Calculated properties

PBE0 gives ZrMo4C4 (C2/m, no. 12) a volume of 12 Å³/atom.
DFT-r2SCAN predicts that BeB2O4 (I-42d) has a volume of 7 Å³/atom.
DFT-r2SCAN gives CaCoP (Pnma, no. 62) a volume of 18 Å³/atom.
DFT-r2SCAN predicts that Nb3MnSb2 (P21/m, no. 11) has a volume of 20 Å³/atom.
DFT-r2SCAN gives Sr10As2Se7 (P21/c, no. 14) a volume of 32 Å³/atom.
DFT-r2SCAN gives BaPdPt2 (Cm, no. 8) a volume of 20 Å³/atom.
DFT-r2SCAN predicts that Cu7Se4 (R-3m, no. 166) has a volume of 18 Å³/atom.
r2SCAN+rVV10 gives LiPaO3 (C2221, no. 20) a volume of 11 Å³/atom.
DFT-HSE06 gives CaHf(PO4)2 (Pnma, no. 62) a volume of 13 Å³/atom.
r2SCAN+rVV10 gives Ca2Pb2Mg2WTeO12 (P1) a volume of 12 Å³/atom.
DFT-r2SCAN predicts that Zr2NbCo4Ge2Si2 (Immm, no. 71) has a volume of 14 Å³/atom.
r2SCAN+rVV10 predicts that Mg2SbI (I-42d, no. 122) has a volume of 36 Å³/atom.
r2SCAN+rVV10 gives In2Se2S (I41/amd, no. 141) a volume of 27 Å³/atom.
DFT-r2SCAN predicts that YSn2Ge (Cmcm, no. 63) has a volume of 25 Å³/atom.
DFT-r2SCAN predicts that AlMoS3 (R-3, no. 148) has a volume of 21 Å³/atom.
r2SCAN+rVV10 predicts that tellurium dioxide (P41212, no. 92) has a volume of 17 Å³/atom. Experimentally, TeO2 (P212121) has a volume of 15.23 Å³/atom (diffraction).
DFT-HSE06 gives Pd2PBr (P-4m2, no. 115) a volume of 20 Å³/atom.
DFT-PBEsol predicts that Ti8C3N4 (R-3m, no. 166) has a volume of 10 Å³/atom.
DFT-r2SCAN gives Mn3Ga2Al (Cmmm, no. 65) a volume of 14 Å³/atom.
DFT-r2SCAN gives Pb2GaNbO6 (R3) a volume of 13 Å³/atom.
r2SCAN+rVV10 gives Sn4Se7 (R-3) a volume of 27 Å³/atom.
DFT-HSE06 gives Ca3Mg21Mn4O32 (Cmmm, no. 65) a volume of 10 Å³/atom.
DFT-r2SCAN predicts that Hf6Hg5C5 (P-3m1) has a volume of 17 Å³/atom.
DFT-r2SCAN gives Sc8Hf6N9 (R3m, no. 160) a volume of 14 Å³/atom.
DFT (LDA) gives Pt5PbBi (I4/mmm, no. 139) a volume of 17 Å³/atom.
r2SCAN+rVV10 gives Na3SeS2 (P321, no. 150) a volume of 23 Å³/atom.
DFT-r2SCAN gives Ti13Nb2Al3Sb9 (P63/mcm, no. 193) a volume of 18 Å³/atom.
r2SCAN+rVV10 gives SnSbTeSeI (P321, no. 150) a volume of 34 Å³/atom.
DFT-r2SCAN predicts that Hf15RuO32 (P1) has a volume of 12 Å³/atom.
r2SCAN+rVV10 gives RbSn30MoSe32 (P1, no. 1) a volume of 27 Å³/atom.
DFT-r2SCAN gives K5Ba3Bi4Hf4O24 (P-43m, no. 215) a volume of 14 Å³/atom.
r2SCAN+U predicts that BaCoO2 (P3121, no. 152) has a volume of 17 Å³/atom. In the lab, it shows a volume of 16.62 Å³/atom (diffraction).